Computed values

KInS2 (space group C2/c); r2SCAN+rVV10; theoretical least direct gap 2.66 eV
gamma′-trinickel aluminide; vdW-DF-cx; formation energy -0.4 eV per atom [experiment: formation enthalpy = -150.8 kJ/mol (298 K)]
cubic strontium difluoride, using the r²SCAN-relaxed structure; AFQMC, under hydrostatic pressure (remark: in a supercell of 6 atoms, carried to the infinite crystal by the RPA); bulk modulus 78 GPa [experiment: bulk modulus = 70 GPa (cubic, polycrystal, 293 K)]
L12 Ni3Fe; revPBE+D3; elastic constant C33 308 GPa; elastic constant C44 155 GPa; elastic constant C66 155 GPa [experiment: C44 = 124 GPa (298 K)]
Heusler InTiPd2; vdW-DF-cx; formation energy -0.6 eV per atom
niobium iron antimonide half-Heusler; optB88-vdW; volume 18 Å³ per atom
NaCl-type terbium(III) nitride; SCAN; isotropic shear modulus 130 GPa; isotropic Young's modulus 313 GPa; isotropic Poisson's ratio 0.207; elastic constant C11 356 GPa; elastic constant C12 88.7 GPa; elastic constant C13 88.7 GPa
α-PtZr; revTPSS; formation energy -1.0 eV per atom [experiment: formation enthalpy = -190 kJ/mol]
Y5Si3 (space group P63/mcm); PBE0; volume 25 Å³ per atom
CsCl-type CsBr (space group Pm-3m); r2SCAN0; electronic permittivity 2.78 [experiment: electronic permittivity = 2.8 (CsCl type, infrared reflectivity oscillator fit)]
rhombohedral Sb2Te3 (space group R-3m); BLYP (remark: it relaxed far from the starting structure; from a calculation that gave no moduli); elastic constant C11 32.8 GPa; elastic constant C12 6.7 GPa; elastic constant C13 0.0 GPa; elastic constant C33 0.4 GPa; elastic constant C44 0.2 GPa; elastic constant C66 13.0 GPa
CoCO3 (space group R-3c); r²SCAN; formation energy -1.4 eV per atom [experiment: formation enthalpy = -713 kJ/mol, or -1.478 eV/atom (298 K)]
La2Ti2O7 (space group P21); HSEsol; electronic permittivity 4.81
CsInCl3 (space group I4/m), on the r2SCAN+rVV10 structure; PBE0; theoretical least direct gap 3.35 eV [experiment: optical gap = 2.9 eV (charge-ordered distorted double perovskite, 300 K, optical absorbance in diamond anvil cell)]
wurtzite gallium mononitride (space group P63mc); GGA-PBEsol; volume 11 Å³ per atom [experiment: volume = 11.52 Å³/atom (diffraction)]
NaBrO3 (sodium bromate) (space group P213); GGA-PBE (remark: of the electrons alone, at long wavelengths); refractive index 1.64; birefringence 0.000 [experiment: refractive index = 1.617 (cubic, single crystal, at 579 nm)]
rutile-type manganous fluoride; LDA; electronic permittivity 3.46 [experiment: electronic permittivity = 2.25 (rutile, single crystal, along c, infrared reflectivity)]
Ca2N (space group R-3m); r2SCAN0, Reuss's bound, as under hydrostatic pressure; bulk modulus 35 GPa [experiment: bulk modulus = 45 GPa (synchrotron powder XRD in a diamond-anvil cell at room temperature)]
dolomite CaMg(CO3)2 (space group R-3); r2SCAN0; theoretical band gap 8.5 eV
marcasite ruthenium diphosphide; r2SCAN+D3; lattice constant a 5.099 Å; lattice constant b 5.879 Å; lattice constant c 2.878 Å [experiment: a = 5.117, b = 5.891, c = 2.871 Å (diffraction, on the paper's own axes)]
brownmillerite dicalcium ferrite; AM05; lattice constant a 5.405 Å; lattice constant b 14.634 Å; lattice constant c 5.516 Å [experiment: a = 5.429, b = 14.771, c = 5.559 Å (diffraction, on the paper's own axes)]
FeAl (iron monoaluminide) (space group Pm-3m); rVV10; lattice constant a 2.881 Å [experiment: a = 2.917 Å (B2, powder, before milling, long-range order parameter 0.885, XRD full-pattern fitting)]
perovskite TiYO3; vdW-DF2; volume 12 Å³ per atom [experiment: volume = 11.47 Å³/atom (127 K, diffraction)]
antimonselite (antimony(III) selenide), r2SCAN+rVV10 optimized structure; r2SCAN0; theoretical band gap 2.1 eV [experiment: band gap = 1.2 eV (orthorhombic)]
Cr2K3P3S12 (space group P21/c); GGA-PBEsol; volume 26 Å³ per atom [experiment: volume = 26.15 Å³/atom (diffraction)]
La2S3 (lanthanum(III) sulfide) (space group Pnma); HSE06+D3; Debye temperature 327 K [experiment: Debye temperature = 317 K (α)]
Tl2O3 (thallium sesquioxide) (space group Ia-3); r2SCAN+rVV10; formation energy -0.8 eV per atom [experiment: formation enthalpy = -390.4 kJ/mol (cubic, 298 K)]
VAgRb2S4 (space group Fddd); B3LYP; theoretical least direct gap 2.90 eV
spinel ferrous chromite; r2SCAN0; isotropic shear modulus 72.3 GPa; isotropic Young's modulus 194 GPa; isotropic Poisson's ratio 0.344; elastic constant C11 270 GPa; elastic constant C12 177 GPa; elastic constant C13 177 GPa [experiment: shear modulus = 104.9 GPa (chromite, spinel, single crystal, 298 K), C11 = 322.5 GPa (chromite, single crystal, 298 K), C12 = 144 GPa (chromite, spinel, single crystal, 298 K)]
HgYCsSe3 (space group Cmcm); r²SCAN; lattice constant b 16.128 Å; lattice constant c 11.118 Å [experiment: a = 4.223, b = 15.839, c = 10.997 Å (153 K, diffraction, on the paper's own axes)]
B2 AgMg; LAK; lattice constant a 3.371 Å [experiment: a = 3.32 Å (B2)]
CdYCsSe3 (space group Cmcm), r2SCAN+rVV10 optimized structure; HSE; theoretical band gap 3.1 eV [experiment: optical gap = 2.54 eV (for light along the 11.1 Å axis, at an unstated temperature, by optical absorption, on a single crystal)]